In1 Mg5 Pt6 (Immm) by SevenNet-l3i5 (machine-learned potential) → volume 16.2 Å³/atom
O8 Pb3 Sn1 (Pm) by DFT-PBEsol → volume 13.0 Å³/atom
Ga1 Li1 O2 (R3m) by DFT-PBEsol → volume 10.8 Å³/atom; vs lab value: Ga1 Li1 O2 (Pna21): volume 10.75 Å³/atom (diffraction)
O6 S2 Sr1 (R3) by SevenNet-0+D3(BJ) (machine-learned potential) → volume 17.6 Å³/atom